First-principles data

crystal	symmetry	case	experiment	method	remark	result
SnZnSeTe	-	sheet	-	HISS	doubtful	electron affinity 4.52 eV
La2Ni3	#64	(110) surface plane, d_slab = 4.4 Å	-	PBEsol	-	surface energy 1.00 J/m2
La5Ag2Sn	#140	neutral missing La atom (v_La) (14-fold site), supercell size: 32 atoms, reference: pure elements	-	PBEsol	-	formation energy 1.41 eV
SrMg5	P6/mmm	neutral H interstitial, 72-atom cell	-	HSE12s	-	density of states within about 0.4 eV of the Fermi level 0.496 states/eV per atom
MoO2Cl2	Cc	neutral Cl vacancy (site 2 of 2), 30-atom cell	-	HISS	doubtful	calculated widest gap near the Fermi level 2.260 eV
LaZr2Ir2	#139	(100) surface plane, d_slab = 9.0 Å	-	r2SCAN	-	surface energy 1.65 J/m2
Au5Zn2	C2/c	-	-	r2SCAN	-	formation energy -0.14 eV/atom
pyrochlore Y2Ir2O7	-	-	-	SevenNet-l3i5 (machine-learned potential)	-	volume 12.3 Å³/atom
BaHgSnS4	Ama2	neutral Hg vacancy, 28-atom cell	undoped BaHgSnS4 (Ama2): band gap 2.77 eV (powder)	DD-r2SCANH	doubtful: the moment doesn't fit the electron count, so bands are partly filled on this k-mesh	calculated widest gap near the Fermi level 2.135 eV; calculated gap between filled and empty levels 0.000 eV; net spin moment of the cell 1 μB; largest spin moment on one atom 0.449 μB
Cs2TeOF4	Cmcm	Bi substituting for Te, 1 in 4	-	rev-vdW-DF2	-	net spin moment of the cell 1 μB; largest spin moment on one atom 0.720 μB
Ca4AgAu3Pb8	#121	-	-	PET-OMat-S (machine-learned potential)	doubtful: it relaxed to a cell whose proportions differ from the given one's by over 8%	bulk modulus 40 GPa
Ba2In3Bi2	#12	(100) surface plane, d_slab = 5.8 Å	-	HSE12s	-	calculated band gap 0.00 eV
Ag4CdGe2S7	#9	Si dopant on a S site (Si_S) (site 7 of 7), sublattice concentration 1/14	-	PBEsol	-	substitution energy 2.05 eV
Cd4ZnSeTe4	#160	-	-	SevenNet-0 (machine-learned potential)	-	volume 33.7 Å³/atom
NiCuTe	#216	neutral native Ni interstitial (Ni_i), 24 atoms per supercell	-	PBEsol	-	density of states within about 0.4 eV of the Fermi level 0.518 states/eV per atom
Rb2TeAt6	#87	(101) surface plane, d_slab = 13.5 Å	-	MS1	-	calculated smallest direct gap 1.460 eV